Computed values

According to DFT (r2SCAN), the lead scandium oxide Pb2Sc2O5 in Pbam (P = 6 GPa) has a computed band gap of 1.9 eV.
At the hybrid DFT (HSE06) level, the mercury beryllium selenide Hg2Be3Se5 in R3m shows a computed smallest direct gap of 0.780 eV.
At the DFT-PBEsol level, BiVO3 in R3c shows an energy of formation of -1.8 eV/atom.
According to DFT (LDA), the Ba-Zn-Al-Ga compound BaZnAlGa2 in Imm2 has a density of states within about 0.2 eV of the Fermi level of 0.345 states/eV per atom.
At the PET-MAD-S 1.6 (machine-learned potential) level, the magnesium beryllium nickel selenide Mg5BeNiSe8 in Immm shows a volume of 20 Å³/atom.
According to r2SCAN+SOC, the hafnium rhodium copper silicide HfRh4Cu2Si in P4/mmm has a density of states within about 0.2 eV of the Fermi level of 0.525 states/eV per atom.
At the mBEEF level, V4ZnC2As in P-6m2 shows a density of states within about 0.2 eV of the Fermi level of 0.546 states/eV per atom.
At the DFT (r2SCAN) level, Tl2TeCl4I2 in I4/m (remark: without LO-TO splitting) shows a top optical phonon of 265 cm-1.
According to hybrid DFT (HSE06), the Sr-Co-Ga compound SrCo2Ga5 in Immm has a density of states within about 0.2 eV of the Fermi level of 0.414 states/eV per atom, a shear modulus (Hill average) of 42.31 GPa, a Young's modulus (Hill average) of 104.1 GPa, a Poisson's ratio (Hill average) of 0.231, a longitudinal speed of sound in a polycrystal of 4.281 km/s and a transverse speed of sound in a polycrystal of 2.533 km/s.
According to DFT (LDA), the Ti-Nb-Cu compound Ti4NbCu3 in P4/mmm has a density of states within about 0.2 eV of the Fermi level of 1.338 states/eV per atom, a spin polarisation near the Fermi level of 0.68 % and a largest spin moment on one atom of 0.637 μB.
According to WC, the Mg-Zn-Bi compound MgZn2Bi2 in P-3m1 has a density of states within about 0.2 eV of the Fermi level of 0.227 states/eV per atom.
At the rVV10 level, C26H18Se2 in P-1 (P = 2 GPa) (remark: doubtful: the cell isn't fully relaxed) shows a volume of 9 Å³/atom. As measured, C26H18Se2 (P-1) at ambient pressure has a volume of 11.06 Å³/atom (292 K, diffraction).